First-principles data

Compound; Space group; System; experiment; Theory; Remark; Result
NbN; I41md; +2% biaxial strain in the (100) plane; unstrained NbN (hexagonal): density = 8.4 g/cm³; DFT-PBE; -; "c 10.54 Å; calculated density 7.860 g/cm^3; average nearest-neighbor distance 2.241 Å; shortest N–neighbor distance in the first coordination shell 2.240 Å; longest N–neighbour distance in the first coordination sphere 2.318 Å; out-of-plane strain normal to (100) -0.756 %"
ReSSe; P3m1; -; -; optB88-vdW; -; volume 19.4 A^3/atom
A15 Nb₃Pt; -; under biaxial strain of +1% in the (001) plane; unstrained Nb3Pt (Pm-3n): density = 11.5 g/cm³; DFT-r2SCAN; -; "calculated density 11.24 g/cm^3; average nearest-neighbor distance 2.665 Å; shortest Pt–neighbor distance in the first coordination shell 2.883 Å; longest Pt–neighbour distance in the first coordination sphere 2.917 Å; out-of-plane strain normal to (001) -0.581 %"
Cs3Rb2Br2I3; I4/mmm; +1.6% uniaxial strain along [001]; -; DFT-PBEsol; -; average Poisson strain -0.148 %
MnO₆SnTi₂; R3, No. 146; -; -; DFT-PBEsol; -; volume 11.6 A^3/atom
GaO₄P; I4̄, No. 82; -; -; DFT-r2SCAN; -; bulk modulus 26 GPa
Ag₂GaLi; Fm3̄m, No. 225; keeping the LiAg₂Al lattice; -; DFT-PBEsol; -; min. optical phonon freq. at Γ (imag. as negative) 103.7 cm-1
Ag₃Pd; Cmmm, No. 65; -; -; PET-MAD-S 1.6 (machine-learned potential); -; ΔE_f -0.05 eV per atom
GeSSeSn; R3m, No. 160; -; -; TASK; doubtful: the gap is so narrow that the bands may be inverted; hole effective mass (harmonic mean over directions) 0.080 m0
HfO₆Sr₂Zr; Pmm2, No. 25; at p = 6 GPa; -; DFT-r2SCAN; doubtful; volume 13.6 A^3/atom
CoPtAl2; Fm-3m; on the lattice of CoNiAl2; -; MACE-MPA-0 (machine-learned potential); -; "longitudinal sound speed in the polycrystalline material 6.386 km/s; polycrystalline shear wave velocity 2.916 km/s; Debye temperature from elastic constants 429.7 K"
In₈SSe₅Te₂; -; 2D form, in-plane uniaxial ε = +3%, ⊥ shortest lattice translation; -; PBE+D3(BJ); -; hole effective mass (harmonic mean over directions) 0.269 m0
Fe₂Ta; P6₃/mmc, No. 194; -; band gap = 0 eV (metallic, no gap); DFT-PBEsol; -; calculated VBM–CBM gap 0.00 eV
Hf2SiC3; Cm; -; -; DFT-PBEsol; -; mean first-shell distance ⟨R⟩ for the Hf site 2.273 Å
HNa; Fm3̄m, No. 225; -; volume = 14.53 Å³/atom (diffraction); DFT-PBEsol; -; volume 13.8 A^3/atom
TlBiMo2O6; Pmm2; +1.5% biaxial strain in the (100) plane; -; rev-vdW-DF2; -; "mean density of states in a window of roughly ±0.2 eV centred on E_F 0.344 states/eV per atom; mean biaxial stress (tension positive) 4.613 GPa"
Al₃LuO₆; R3, No. 146; +1.6% uniaxial deformation along [11̄00]; -; DFT-PBE; doubtful; hole effective mass (harmonic mean over directions) 2.396 m0
SrCaTi2O6; P4mm; -; -; HSE03; -; calculated VBM–CBM gap 3.09 eV
Ge2STe; Cm; -2% biaxial strain in the (100) plane; -; HSE06@PBE; -; calculated VBM–CBM gap 0.49 eV
zinc-blende GeSi; -; -; -; AM05; -; "G_H 56.85 GPa; Hill-averaged Young's modulus 137.9 GPa; ΔE relative to Pmc21 7.65 meV atom⁻¹"
Ag2PbO2; C2/c; -; -; DFT-r2SCAN; -; "shortest Ag–neighbor distance in the first coordination shell 2.094 Å; longest Ag–neighbour distance in the first coordination sphere 2.095 Å"
AlFeNiRu; F4̄3m, No. 216; -; -; DFT-PBEsol; -; total magnetic moment per atom 1.01 μB/atom
MgO₃Ti; P4mm, No. 99; -; MgO3Ti (R-3): volume = 10.25 Å³/atom (diffraction); SCAN; -; volume 12.3 A^3/atom
delta-NTi; -; under biaxial strain of +2% in the (110) plane; -; LAK; -; "mean density of states in a window of roughly ±0.2 eV centred on E_F 0.410 states/eV per atom; avg. Fermi velocity v_F 7.251 10⁵ m/s"
Ca2Pb3Sn3; P-4m2; +1.5% biaxial strain in the (001) plane, other dimensions held; -; r2SCAN+rVV10; -; calculated VBM–CBM gap 0.00 eV
IrPtSi₂; P2₁/m, No. 11; +2% biaxial strain parallel to (010), zero out-of-plane strain; -; DFT-PBE; -; "average nearest-neighbor distance 2.440 Å; shortest Ir–neighbor distance in the first coordination shell 2.427 Å; longest Ir–neighbour distance in the first coordination sphere 3.092 Å"
BiCuTe₂; R3̄m, No. 166; -; -; WC; -; "mean density of states in a window of roughly ±0.2 eV centred on E_F 0.324 states/eV per atom; avg. Fermi velocity v_F 6.573 10⁵ m/s"
Rb2AgInBr6; Fm-3m; -; -; PET-OMAD-S (machine-learned potential); -; bulk modulus 27 GPa
FeCo2Ni4Au; Pmm2; -; -; DFT-PBE; -; "mean density of states in a window of roughly ±0.2 eV centred on E_F 0.984 states/eV per atom; spin polarisation near the Fermi level -67.50 %; largest single-site spin moment (m_max) 2.679 Bohr magnetons"
FePt2Ni9; Cmmm; +4.5% biaxial strain in the (001) plane; -; DFT-PBE; -; "mean density of states in a window of roughly ±0.4 eV centred on E_F 1.330 states/eV per atom; spin polarisation near the Fermi level -57.60 %; largest single-site spin moment (m_max) 2.919 Bohr magnetons; E(ε) − E(0) 27.36 meV atom⁻¹; mean biaxial stress (tension positive) 7.403 GPa"
LiCuH2; P4/mmm; -; -; vdW-DF; -; ΔE_f -0.10 eV per atom
Zr3Sn3N8; R-3m; -; -; WC; doubtful; hole effective mass (harmonic mean over directions) 0.791 m0